compound & symmetry & system & theory & remark & result & lab value \\
\hline
SbGaO3 & Cm, #8 & - & MACE-MPA-0 (machine-learned potential) & - & V/N 14.0 Å³/atom & - \\
BeZn2SeTe2 & P3m1, #156 & - & DFT-PBEsol & - & cell length a 4.086 Å; lattice parameter c 9.999 Å; density 5.443 g cm⁻³; average nearest-neighbour interatomic distance 2.422 Å & - \\
Al2CuGeO5 & P3m1 & - & r2SCAN+rVV10 & - & density 4.936 g cm⁻³; average nearest-neighbour interatomic distance 1.983 Å; cell length a 2.928 Å; lattice parameter c 12.24 Å; average of the 3 shortest interatomic distances from the Al site 1.811 Å & - \\
Sn2Cd2Se3Te & C2/m, #12 & at 1 GPa & DFT-PBEsol & - & V/N 25.1 Å³/atom & - \\
V4N3 & R-3m, #166 & - & PBEsol+DMFT & - & largest local d moment surviving at long times in the paramagnet 0.386 μ_B; largest instantaneous d-shell moment m_inst 1.789 μ_B; quasiparticle mass renormalization 1.418 & - \\
Sn9Ge3Si8 & C2, #5 & +2% uniaxial strain along [001], other dimensions held & DFT-PBEsol & - & computed VBM–CBM gap 0.00 eV & - \\
TaNO2F6 & C2/m & - & SevenNet-l3i5+D3(BJ) (machine-learned potential) & doubtful: it relaxed to a cell whose proportions differ from the given one's by over 8%; without LO-TO splitting & top zone-centre optical mode 2455 cm^-1 & - \\
Nb2O5 & Pmma, #51 & - & DFT (r2SCAN) & - & density 5.051 g cm⁻³; average nearest-neighbour interatomic distance 1.929 Å; cell length a 7.365 Å; lattice constant b 3.838 Å; lattice parameter c 6.182 Å; d_avg (Nb site to first-shell neighbours) 1.967 Å & Nb2O5 (phase not stated): density = 4.47 g/cm³ (given as specific gravity) \\
Co2N & Pnnm, #58 & - & DFT-PBEsol & - & V/N 8.8 Å³/atom & volume = 9.52 Å³/atom (diffraction) \\
Ru6Al4CuNi & P3m1 & on the lattice of Ru6Co4CuNi & r2SCAN+rVV10 & - & N(E) within ~0.4 eV of EF 0.616 states/eV per atom & - \\
Sc3YN2 & P63/mmc, #194 & - & PET-OMat-S (machine-learned potential) & - & lowest optical phonon frequency at Γ (imaginary shown as negative) 24.23 cm^-1 & - \\
Co3PdTe8 & C2/m, #12 & - & DFT (r2SCAN) & - & V/N 23.8 Å³/atom & - \\
SrLaAgZn & Cm, #8 & - & r2SCAN+SOC & doubtful: it includes the strain energy of another functional's geometry & formation energy -0.24 eV per atom & - \\
ZnGa2GeO6 & P-3m1 & - & B1WC & - & computed VBM–CBM gap 0.76 eV & - \\
C28H12F4N4O2S2 & P-1, #2 & at 2 GPa & HSE06+D3 & - & computed smallest valence-to-conduction band gap at the same k-point 0.808 eV & - \\
RbAgHgTe2 & I-4m2 & - & mBEEF & - & formation energy -0.54 eV per atom & - \\